Ni5B2 [Cmmm], in the ferromagnetic phase
functional: r²SCAN
magnetic moment: 0.25 μB/atom

Fe3VTa2 [R-3m], (0001) in-plane biaxial strain of +4.5%
functional: LDA
magnetic moment: 0.00 μB/atom

AlIn2AsN4 [Pm]
functional: PET-MAD-S 1.6 (machine-learned potential)
lowest optical phonon at the zone centre (negative if imaginary): 79.48 cm⁻¹

SnGaCuSe4 [Imma]
functional: PET-OMat-S (machine-learned potential)
volume: 23.4 Å³/atom

MnAlGe (manganese aluminum germanide) [Pmmn], spin-parallel state
functional: LDA
volume: 14.1 Å³/atom
experiment: MnAlGe (P4/nmm): volume 15.15 Å³/atom (diffraction)

CaSeO3 (calcium selenite) [P2_1/c], (010) in-plane biaxial strain of -0.75%
functional: HLE17
calculated smallest direct gap: 5.256 eV

orthorhombic calcium zirconate, under an applied pressure of 12 GPa
functional: HSE06
volume: 12.1 Å³/atom
experiment: CaZrO3 (Pnma) at ambient pressure: volume 12.87 Å³/atom (diffraction)

NpAlGa [P6/mmm], +2.4% biaxial strain in the (0001) plane
functional: PBEsol
strain normal to the (0001) plane: -1.657 %